Simulation summary

| compound | symmetry | system | theory | remark | result | expt. |
|---|---|---|---|---|---|---|
| AgIrCo | I4mm | at the lattice parameters of CoNiAg | WC | - | density of states within about 0.2 eV of the Fermi energy 1.170 states/eV per atom; average band velocity magnitude at E$_{F}$ 2.814 10⁵ m/s; spin polarization near the Fermi level 2.92 %; largest atomic spin magnetic moment 1.090 μB | - |
| AlYLi$_{2}$O$_{4}$ | I$\bar{4}$2m | - | WC | - | theoretical minimum direct energy gap 5.330 eV | - |
| Cd$_{2}$Mg$_{2}$STe$_{3}$ | Cm | biaxial ε$_{∥}$ = -2.4%, (001) plane | r²SCAN | - | lowest zone-centre optic mode frequency (negative when imaginary) 30.41 cm-1; ⟨ε$_{∞}$⟩ 5.788; zero-frequency electronic refractive index (directional average) 2.406 | - |
| I$_{2}$Br | C2 | uniaxial strain ε = +3% along [010] | vdW-DF-C09 | - | mean atomic volume 36.6 A^3/atom | - |
| In₂TlCsI₄ | P2/m | -1% uniaxial strain along [010] | PBEsol | - | mean atomic volume 43.6 A^3/atom | - |
| AlInTi$_{2}$ | P4/mmm | - | HSE06 | - | theoretical bandgap 0.00 eV | - |
| AuNaRb$_{3}$ICl$_{2}$ | Pm | [100]–[010] shear strain: +2.25% | r²SCAN | without LO-TO splitting | highest phonon wavenumber at q = 0 (without LO–TO splitting) 151 cm-1 | - |
| omega-phase Ti | - | uniaxial strain ε = -1.5% along [0001] | GFN1-xTB (tight binding) | - | mean atomic volume 18.1 A^3/atom | unstrained Ti (P63/mmc): volume 17.66 Å³/atom (diffraction) |
| Zr$_{2}$HfSe$_{3}$Te$_{3}$ | Cm | - | r²SCAN | doubtful: it includes the strain energy of another functional's geometry | E$_{form}$ -1.29 eV per atom | - |
| Ni$_{2}$FeTe$_{4}$ | C2/m | - | PBEsol | - | lowest zone-centre optic mode frequency (negative when imaginary) 57.64 cm-1 | - |
| Bi$_{6}$S$_{2}$Se$_{2}$Te$_{5}$ | C2/m | - | rVV10 | - | lowest zone-centre optic mode frequency (negative when imaginary) 34.09 cm-1 | - |
| GaAlN2 | I-42d | +1.6% biaxial strain in the (100) plane | GLLB-SC | - | theoretical minimum direct energy gap 4.416 eV | - |
| Zn$_{2}$MgCaBa$_{2}$Se$_{6}$ | C2/m | - | r²SCAN | - | E$_{form}$ -1.69 eV per atom | - |
| AcSCl | F-43m | +1% biaxial strain in the (111) plane | PBEsol | without LO-TO splitting | highest phonon wavenumber at q = 0 (without LO–TO splitting) 222 cm-1 | - |
| ZnNi$_{4}$La | Cmmm | at the lattice parameters of LaPd$_{4}$Zn | r²SCAN | without LO-TO splitting | highest phonon wavenumber at q = 0 (without LO–TO splitting) 178 cm-1 | - |
| NbTi$_{4}$ZrN$_{6}$ | P3m1 | - | PET-OMAD-S (machine-learned potential) | - | E$_{form}$ -1.82 eV per atom | - |
| RhKO$_{2}$ | P6$_{3}$/mmc | - | r²SCAN | - | E$_{form}$ -1.31 eV per atom | - |
| Al$_{2}$InNi$_{3}$ | P4/mmm | - | PET-OMat-S (machine-learned potential) | without LO-TO splitting | highest phonon wavenumber at q = 0 (without LO–TO splitting) 342 cm-1 | - |
| GaPtNb | F$\bar{4}$3m | uniaxial strain ε = +2% along [001] | r²SCAN0 | - | theoretical minimum direct energy gap 1.759 eV | - |
| NiAgP | F$\bar{4}$3m | - | PET-OMat-S (machine-learned potential) | - | lowest zone-centre optic mode frequency (negative when imaginary) 138.1 cm-1 | - |
| Ag$_{3}$Pt | P6$_{3}$/mmc | - | LDA | - | density of states within about 0.2 eV of the Fermi energy 0.292 states/eV per atom | - |
| W2TaMo3 | Cmm2 | on the lattice of Ti2TaMo3 | PBEsol | - | resistivity ρ at 300 K 5.9 μΩ-cm | - |
| InP | P4$_{2}$/mnm | - | PBEsol | - | total energy per atom referenced to the zinc-blende (B3) structure 69.03 meV/atom | - |
| Pt$_{9}$TiHf$_{2}$ | P$\bar{3}$m1 | - | HSE06 | - | mean atomic volume 15.7 A^3/atom | - |